Calculated properties

At the Boltzmann equation in r2SCAN level, TiAuIn [F-43m] (temperature: 300) shows an orientation-averaged phonon thermal conductivity at 300 K from r²SCAN Boltzmann transport calculations of 13.18 W/(m·K), a r2SCAN BTE phonon thermal conductivity κph in the direction of poorest heat conduction at 300 K of 13.18 W/(m·K), a ratio of maximum to minimum directional lattice thermal conductivity at 300 K from the Boltzmann transport equation with the r2SCAN functional of 1.00, an average relative linewidth ⟨Γ/ω⟩ at 300 K from the r2SCAN phonon Boltzmann equation of 0.80 % and a relative coherence contribution to the lattice thermal conductivity at 300 K (BTE, r2SCAN) of 1.00 %.
According to r2SCAN meta-GGA, AgCaLaSSe₂ [Pnma, #62] has a volume of 25.1 Å³/atom.
According to HSE06 with independent particles, BeZn3Al4Sb4Te4 [Pm] has an electronic dielectric constant ε∞ (HSE06, IPA) of 8.32 and an α at 248 nm based on the HSE06 electronic structure of 144.27 per μm.
At the r2SCAN meta-GGA level, CdRb₂SiTe₄ [C2, #5] shows an ε∞ (r2SCAN) of 5.24.
At the phonons alone in PBEsol, at 300 K level, LiZn3 [R32] shows an electronic mean free path ℓ at T = 300 K of 13.6 nm.
At the r2SCAN+rVV10 level, the (111) surface of CsTlBr3 [Fm-3m] shows a surface energy γ of 0.17 J/m2.
According to r2SCAN+U, wurtzite-derived beta-CuGaO₂ has a total magnetic moment per atom of 0.00 μB per atom.
According to r2SCAN meta-GGA, cubic BaFeO₃ [Pm3̄m, #221] has a bulk elastic modulus of 162 GPa. In experiments on it, the bulk modulus is 120 GPa (powder X-ray diffraction in a diamond-anvil cell to 50 GPa).
According to r2SCAN meta-GGA, rhombohedral FLaO has a mass density of 6.04 g/cm³, an energy above the lowest-energy combination of other phases of -58 meV/atom and a cohesive energy per atom of 6.71 eV atom⁻¹. Experimentally, FLaO (CaF2 type, Fm-3m) has a density of 6 g/cm³ (X-ray density from lattice constants, X-ray diffraction).
According to r2SCAN meta-GGA, RbK3Hg4Sb4Te10Se2 [P1] has a lattice thermal conductivity along the a axis at 300 K from the Boltzmann transport equation with r2SCAN of 0.18 W/(m·K), a BTE-calculated b-direction phonon thermal conductivity κph at 300 K in r2SCAN of 0.29 W/(m·K), a c-axis phonon thermal conductivity κph at T = 300 K (Boltzmann transport equation, r²SCAN meta-GGA) of 0.32 W/(m·K), a Λ at κ_cum/κL = 0.5 (r2SCAN phonon BTE, 300 K) of 9.4 nm, a r2SCAN-BTE orientationally averaged lattice thermal conductivity at 300 K in the isotopically pure limit of 0.26 W/(m·K) and a four-phonon scattering rate of heat-carrying phonons normalized to their total rate at 300 K (Boltzmann equation, r2SCAN functional) of 18.0 %.
At the r2SCAN meta-GGA level, Al₂Ca₃Sb₄ [C2/c, #15] shows a volume of 29.8 Å³/atom.
According to DFT (PBEsol), Al₆HfZr [P4/mmm, #123] has a bulk elastic modulus of 110 GPa.